Heusler MnIr2Ga: theory against experiment

### Lattice constant a
| source | value | notes |
|---|---|---|
| r2SCAN meta-GGA | 6.045 Å | calculated |
| DFT (PBEsol) | 6.008 Å | calculated |
| measured | 6.05 Å | L21, 298 K |
| measured | 6.052 Å | - |